Computed values

We ran DFT-HSE06 on Ag2ClBr in Fmm2 and found that its calculated minimum direct band gap is 2.705 eV.
When the (11-20) surface of Ca2SnTe3 in P-3m1 (4.5 Å film) is calculated with DFT-HSE06, the calculated minimum direct band gap is 2.737 eV.
We ran DFT-r2SCAN on Bi3InSe6 in Cmc21 and found that its calculated minimum direct band gap is 1.316 eV.
When a sheet of CaMgP2Se6 in R3 (1 layer) is calculated with MGGAC, the calculated minimum direct band gap is 3.062 eV.
When In3Ga2P5 in I-4m2 is calculated with DFT-HSE06, the calculated minimum direct band gap is 1.761 eV.
When Ca2MgN4W(110) surface in Pmn21 (film thickness 9.5 Å) is calculated with DFT-PBEsol, the calculated minimum direct band gap is 2.168 eV.
We ran HISS on a sheet of HfZrS2Te2 in Cm (2 layers) and found that its calculated minimum direct band gap is 0.963 eV.
When F4O2Rb2Te(101) surface in I4/m (film thickness 15.3 Å) is calculated with DFT-HSE06, the calculated minimum direct band gap is 5.418 eV.
We ran HSE12s on In4Se3S in P2/m and found that its calculated minimum direct band gap is 1.431 eV and its mh* (harmonic average over directions) is 0.333 m0.
We ran DFT-HSE06 on ordered SrS0.2Se0.8(100) surface in I4/mmm (film thickness 4.4 Å) and found that its calculated minimum direct band gap is 3.193 eV.
When the (100) surface of SrLaGaO4 in I4mm (5.8 Å film) is calculated with HSE12, the calculated minimum direct band gap is 4.008 eV.
When ordered HgSe0.5Te0.5(100) surface in Pmn21 (film thickness 6.7 Å) is calculated with DFT-HSE06, the calculated minimum direct band gap is 1.384 eV.
When AgAl2CuS4(100) surface in I-42m (film thickness 10.6 Å) is calculated with DFT-HSE06, the calculated minimum direct band gap is 1.934 eV.
When AsGa6P5(10-10) surface in P31m (film thickness 17.4 Å) is calculated with DFT-HSE06, the calculated minimum direct band gap is 2.228 eV.
We ran MS2 on AlAs2Ga2P(010) surface in Imm2 (film thickness 11.9 Å) and found that its calculated minimum direct band gap is 1.741 eV.
We ran DFT-PBEsol on CdTe3Zn2(010) surface in Imm2 (film thickness 6.6 Å) and found that its calculated minimum direct band gap is 1.655 eV.
When S3SnSr2 in C2/c is calculated with DFT-HSE06, the calculated minimum direct band gap is 2.700 eV.
When BC3K2N3 in Fdd2 is calculated with DFT-r2SCAN, the calculated minimum direct band gap is 2.747 eV.
When ordered Hg0.25Zn0.75S0.25Te0.75(010) surface in Amm2 (film thickness 8.5 Å) is calculated with r2SCAN+rVV10, the calculated minimum direct band gap is 0.575 eV.
We ran HISS on the (100) surface of Mg3Hg2Se5 in I-4m2 (6.4 Å film) and found that its calculated minimum direct band gap is 2.168 eV.
We ran sX-LDA on MgSn7O8 in Amm2 and found that its calculated minimum direct band gap is 2.161 eV.
We ran MS1 on GaHPRb(11-20) surface in P3m1 (film thickness 3.9 Å) and found that its calculated minimum direct band gap is 2.433 eV.
We ran DFT-HSE06 on GaSb(001) surface in P42/mnm (film thickness 8.7 Å) and found that its calculated minimum direct band gap is 1.283 eV. In the lab, bulk GaSb (F-43m) shows a band gap of 0.67 eV.
When an ultrathin sheet of Cl4NaOTa in C2/m (2-layer slab) is calculated with rev-vdW-DF2 (remark: doubtful: the cells may differ in a second way, such as a distortion that only some of them made, so their differences needn't come from the stated change), the calculated minimum direct band gap is 3.063 eV.
We ran DFT-HSE06 on CdPb3SSe3(010) surface in Cm (film thickness 8.4 Å) and found that its calculated minimum direct band gap is 2.238 eV.
We ran DFT (LDA) on CaF12Sb2 in P-1 and found that its calculated minimum direct band gap is 4.207 eV.
When an ultrathin sheet of ordered MoS0.5Se0.5Te in C2/m (2-layer slab) is calculated with r2SCAN+D3(BJ), the calculated minimum direct band gap is 1.090 eV.
When CuSe3TlZr in Cmcm is calculated with DFT-HSE06, the calculated minimum direct band gap is 1.095 eV.
When Cl2I2MgRb2(100) surface in I4/mmm (film thickness 5.1 Å) is calculated with r2SCAN+rVV10, the calculated minimum direct band gap is 4.267 eV.
We ran HSEsol on ordered MgSe0.5Te0.5 in P4/mmm and found that its calculated minimum direct band gap is 1.622 eV.
We ran DFT-HSE06 on MgNb2S4(100) surface in Pnnm (film thickness 14.3 Å) (remark: doubtful: the run may have ended in a false, metastable or unconverged electronic or spin state) and found that its calculated minimum direct band gap is 0.230 eV.
We ran HISS on the (110) surface of CsPSSe2 in Immm (11.4 Å film) and found that its calculated minimum direct band gap is 3.006 eV.